DFT (PBEsol) predicts that wurtzite ZnO in P63mc has an electron effective mass of 0.13 m0. Experiment gives it an electron mass of 0.28 m_e (hexagonal (C6v), single crystal).
rSCAN predicts that huntite-type LaFe₃B₄O₁₂ (under biaxial strain of -0.75% in the (0001) plane) (remark: not the ground state; doubtful) has an electron effective mass of 8.46 m0.
DFT (PBEsol) gives orthorhombic Ta₂O₅ in Pmmn, orthorhombic an electron effective mass of 0.44 m0.
WC predicts that a nanosheet of NiI₂ (remark: doubtful) has an electron effective mass of 0.95 m0.
optB86b-vdW predicts that orthorhombic MgPb₂S₂Se in Imm2, orthorhombic (+1.5% (100) biaxial strain, out-of-plane dimension fixed) has an electron effective mass of 0.24 m0.
DFT (PBE) predicts that rhombohedral ScInGa₂O₆ in R3, rhombohedral (+3% (0001) biaxial strain, out-of-plane dimension fixed) has an electron effective mass of 0.25 m0.
SCAN predicts that orthorhombic NaTlZn₂F₆ in Pmm2, orthorhombic (pressure: 2.5 GPa) has an electron effective mass of 0.59 m0.
PBE+D3(BJ) predicts that chalcostibite CuSbS₂ (+1.6% (001) biaxial strain, out-of-plane dimension fixed) has an electron effective mass of 0.43 m0.
PBE+D3(BJ) predicts that chalcopyrite CuAlS₂ in I4̄2d, tetragonal has an electron effective mass of 0.21 m0. Experiment gives CuAlS2 (I-42d) an electron mass of 0.12 m_e (single crystal, exciton reflectivity analysis).
r2SCAN meta-GGA predicts that LaLu2SbO6 in R32 has an electron effective mass of 0.58 m0.
mBJ predicts that trigonal ordered Cd₀.₂₅Mg₀.₇₅S₀.₆₂₅Se₀.₃₇₅ in P3m1, trigonal (under biaxial strain of -1.5% in the (0001) plane) has an electron effective mass of 0.40 m0.
DFT (PBE) predicts that rhombohedral ordered MgSn₀.₅Ge₀.₅O₃ in R3, rhombohedral (under biaxial strain of +1% in the (112̄0) plane) has an electron effective mass of 0.31 m0.
PW91 predicts that Al6P3As2Sb in P3m1 (remark: doubtful) has an electron effective mass of 0.22 m0.
DFT-LDA predicts that rhombohedral ordered Cd₀.₅Zn₀.₅SnO₃ in R3, rhombohedral (under biaxial strain of -0.8% in the (0001) plane) has an electron effective mass of 0.16 m0.
DFT (PBEsol) gives ZnSiS3 in Cc (-1.5% uniaxial strain along [001]) an electron effective mass of 0.49 m0.
optB86b-vdW gives a sheet of InGaS2 (-1% biaxial strain in its plane) an electron effective mass of 0.23 m0.
GLLB-SC gives orthorhombic SrTiO₃ in Amm2, orthorhombic an electron effective mass of 0.84 m0. Measurements on SrTiO3 (Pm-3m) find an electron mass of 1.8 mₑ (roughly, a density-of-states mass, at light doping, below 9 K, from the electronic specific heat, on Nb-doped single crystals).
PBE+D3(BJ) gives In8Se5S3 in P3m1 an electron effective mass of 0.10 m0.
r2SCAN meta-GGA predicts that monoclinic Tl₂CO₃ in C2/m, monoclinic (under biaxial strain of +3% in the (010) plane) (remark: doubtful) has an electron effective mass of 0.85 m0.
r2SCAN+D4 predicts that trigonal S in P3₂21, trigonal has an electron effective mass of 0.65 m0.
r2SCAN+D3(BJ) predicts that trigonal ordered W₀.₅Mo₀.₅Se₁.₅Te₀.₅ in P3m1, trigonal (under biaxial strain of -3.6% in the (0001) plane) has an electron effective mass of 0.51 m0.
DFT (PBE) gives tetragonal BaSnHf₂O₆ in P4/mmm, tetragonal (remark: doubtful) an electron effective mass of 0.85 m0.
DFT (PBEsol) predicts that tetragonal HfGeO₄ in I4₁/a, tetragonal has an electron effective mass of 0.73 m0.
revPBE predicts that monoclinic SnGe₂C₃ in Cc, monoclinic (P1 ordering) has an electron effective mass of 0.32 m0.